compound; symmetry; system; functional; remark; result; experiment
HfMo2N3; #164; -; DFT (PBEsol); -; near-Fermi-level density of states (DOS, window half-width ≈ 0.4 eV) 0.359 states/eV per atom; -
Na5LiSe6; P-62m; +1.6% uniaxial strain along [001], other dimensions held; DFT-LDA; -; near-Fermi-level density of states (DOS, window half-width ≈ 0.4 eV) 0.309 states/eV per atom; -
B6N5Sb; #8; -; TPSS; -; near-Fermi-level density of states (DOS, window half-width ≈ 0.4 eV) 0.077 states/eV per atom; -
W2Nb2Se7Te; Pm; -; SCAN; -; near-Fermi-level density of states (DOS, window half-width ≈ 0.4 eV) 0.419 states/eV per atom; -
Hf4S5Te3; #6; -; r²SCAN+rVV10; -; near-Fermi-level density of states (DOS, window half-width ≈ 0.4 eV) 0.103 states/eV per atom; -
Hf2Ti2AlN3; #164; P = 4 GPa; PW91; -; near-Fermi-level density of states (DOS, window half-width ≈ 0.4 eV) 0.279 states/eV per atom; -
AlB3Sb4; #12; -; LAK; -; near-Fermi-level density of states (DOS, window half-width ≈ 0.4 eV) 0.201 states/eV per atom; -
Ti4PdNi3Si4; #6; -; optB86b-vdW; -; near-Fermi-level density of states (DOS, window half-width ≈ 0.4 eV) 0.533 states/eV per atom; -
lacunar spinel Mo4AlS8; #216; (001) biaxial strain, ε = +1.5%; DFT-LDA; doubtful: the average over energy may be far from the value at the Fermi level itself, and can even change the other way; near-Fermi-level density of states (DOS, window half-width ≈ 0.4 eV) 0.371 states/eV per atom; -
TaCu5; #167; -; r2SCAN meta-GGA; -; near-Fermi-level density of states (DOS, window half-width ≈ 0.4 eV) 0.469 states/eV per atom; -
InAlSb2; Cm; +2% uniaxial strain along [010]; DFT-LDA; -; near-Fermi-level density of states (DOS, window half-width ≈ 0.4 eV) 0.530 states/eV per atom; -
Ta3WMo4N4; #99; (001) in-plane biaxial strain of +1.5%, no out-of-plane cell relaxation; r2SCAN meta-GGA; -; near-Fermi-level density of states (DOS, window half-width ≈ 0.4 eV) 0.311 states/eV per atom; -
L10 NiPt; P4/mmm; spins ferromagnetic; RPBE; -; "near-Fermi-level density of states (DOS, window half-width ≈ 0.4 eV) 1.454 states/eV per atom; spin polarization ratio near the Fermi energy -52.90 %; maximum site-projected spin moment 0.813 μ_B"; Ni0.5Pt0.5 (alloy, Fm-3m): ordered moment = 0.28 μB (for Ni, magnetic diffuse neutron scattering)
HfCo6Ge6; #191; (0001) biaxial strain, ε = +2.4%; DFT (PBEsol); -; "near-Fermi-level density of states (DOS, window half-width ≈ 0.4 eV) 0.730 states/eV per atom; average in-plane stress (tensile positive) 7.625 GPa"; -
Ta3AlC2; P63/mmc; +1.5% biaxial strain in the (10-10) plane; DFT-LDA; -; near-Fermi-level density of states (DOS, window half-width ≈ 0.4 eV) 0.209 states/eV per atom; -
Ni8SiGe3; #187; P = 8 GPa; DFT (PBE); -; near-Fermi-level density of states (DOS, window half-width ≈ 0.4 eV) 0.534 states/eV per atom; -
TiPtPd2Ge2; #10; fixed ZrPtPd2Ge2 cell; r2SCAN meta-GGA; -; near-Fermi-level density of states (DOS, window half-width ≈ 0.4 eV) 0.656 states/eV per atom; -
Hf4Ni7Ge6; #229; (001) biaxial strain, ε = +1.5%; DFT (PBEsol); -; "near-Fermi-level density of states (DOS, window half-width ≈ 0.4 eV) 0.733 states/eV per atom; strain energy 4.656 meV/atom; average in-plane stress (tensile positive) 3.585 GPa"; -
Ti4TaW3C4; Cm; +2% biaxial strain in the (001) plane; r2SCAN meta-GGA; -; "near-Fermi-level density of states (DOS, window half-width ≈ 0.4 eV) 0.611 states/eV per atom; strain energy 9.925 meV/atom; average in-plane stress (tensile positive) 6.324 GPa"; -
HfWO4; #7; +3% [001] uniaxial strain; r2SCAN meta-GGA; -; near-Fermi-level density of states (DOS, window half-width ≈ 0.4 eV) 0.338 states/eV per atom; -
HfZr2NbSe8; #160; P = 4 GPa; DFT (PBE); -; near-Fermi-level density of states (DOS, window half-width ≈ 0.4 eV) 0.413 states/eV per atom; -
CoPdSi; #189; FM ordering; r2SCAN meta-GGA; -; "near-Fermi-level density of states (DOS, window half-width ≈ 0.4 eV) 0.490 states/eV per atom; spin polarization ratio near the Fermi energy -57.19 %; maximum site-projected spin moment 1.133 μ_B"; -
Co2NiSi6; #65; -; r2SCAN meta-GGA; -; near-Fermi-level density of states (DOS, window half-width ≈ 0.4 eV) 0.250 states/eV per atom; -
Ti5Ge3; P63/mcm; -; DFT-LDA; -; near-Fermi-level density of states (DOS, window half-width ≈ 0.4 eV) 0.741 states/eV per atom; -